Calculated properties

Q: What does r2SCAN give for L12 Ir3Ta?
A: The a-axis lattice constant is 3.898 Å, the D_calc is 21.24 g/cm^3, the mean nearest-neighbour distance is 2.756 Å and the shortest interatomic distance involving Ir is 2.756 Å.
In experiments on Ir3Ta (Pm-3m), a = 3.886 Å (diffraction) and the density is 20.6 g/cm³ (approximate).

Task: estimate the PET-MAD-S 1.6+D3(BJ) (machine-learned potential) result for BeO [P42/mnm].
Answer: volume 7 Å^3/atom
Measurements on it find a volume of 6.97 Å³/atom (diffraction).

Q: What does LDA give for AlCoNO [Pmc21, #26] (remark: not the ground state; doubtful: it includes the strain energy of another functional's geometry)?
A: The E_f is -1.4 eV/atom.

Q: What does r2SCAN give for Li4Zn3 [I4/mmm]?
A: The D_calc is 3.464 g/cm^3, the mean nearest-neighbour distance is 2.653 Å, the a-axis lattice constant is 3.005 Å, the cell parameter along the c axis is 23.77 Å and the average Li-site bond length (13 nearest neighbors) is 2.879 Å.

Q: What does WC give for Al3Co4Ge [Pmmm, #47]?
A: The net magnetic moment μ is 0.2 Bohr magnetons per atom.

Q: What does r2SCAN0 give for HgLiFrS2 [I-4m2, #119]?
A: The calculated VBM–CBM gap is 2.9 eV.

Q: What does r2SCAN give for Pt9FeMo2 [P4/mmm, #123] (using the Cr2FePt9 cell parameters)?
A: The mean nearest-neighbour distance is 2.739 Å and the average Mo-site bond length (12 nearest neighbors) is 2.758 Å.

Task: estimate the LDA result for SnZrTe10 [Amm2, #38] (at 2 GPa).
Answer: density of electronic states g(E) within roughly 0.4 eV on either side of the Fermi level 0.406 states/eV per atom